Simulation summary

crystal & space group & case & expt. & functional & remark & calculated electronic band gap [eV] \\
\hline
Al₂CoPt (010) surface & Pmc2₁ & 15.5 Å film & - & LDA & - & 0.0 \\
barium tellurite (001) surface & P2₁/m & 13.5 Å film & bulk BaTeO3 (P21/m): band gap = 3.7 eV (powder, diffuse reflectance) & HSE06@PBE & - & 3.9 \\
rutile TiO2 & P42/mnm & (100) surface, 9.2 Å film & bulk TiO2 (rutile, P42/mnm): band gap = 3.0 eV (bulk) & RPBE & - & 2.4 \\
CdI2-type hafnium disulfide & - & freestanding sheet, 3 layers & HfS2 (P-3m1): band gap = 1.96 eV (n-type) & HSE06@PBE & - & 2.0 \\
β-ZrSi & Cmcm & (010) surface, 5.0 Å film & bulk ZrSi (B27, Pnma): band gap = 0 eV (metallic, no gap) & PBE & - & 0.0 \\
TaW (010) surface & Cmmm & 6.9 Å film & - & PBEsol & - & 0.0 \\
MoO₁₀V₂W & P4̄ & - & - & LAK & - & 0.9 \\
HfS₅Se₃Sn₂Ti & Pm & - & - & r2SCAN+rVV10 & - & 0.0 \\
As₃Ge₅P₃Si & - & freestanding sheet & - & PBE0@PBE & - & 2.8 \\
CdMg₂O₈SnZn₄ & P1 & - & - & mBJ & - & 1.8 \\
IrPt & P4/mmm & - & - & PBEsol & - & 0.0 \\
CSSiZn & R3m & - & - & vdW-DF-C09 & - & 0.0 \\
AsFe₂Ga (100) surface & P2₁ & 9.1 Å film & - & LDA & doubtful & 0.0 \\
Bi₂SeTe₂ & R3̄m & freestanding sheet, 2 layers & bulk Bi2SeTe2 (kawazulite, rhombohedral tetradymite-type, R-3m): band gap = 0.3 eV (single crystal, 295 K, infrared reflectance with Kramers-Kronig analysis) & HSE06 & - & 0.8 \\
MoW (010) surface & Cmmm & 6.7 Å film & - & RPBE & - & 0.0 \\
CaMgF4 & Pmmn & - & - & HSE06 & - & 8.5 \\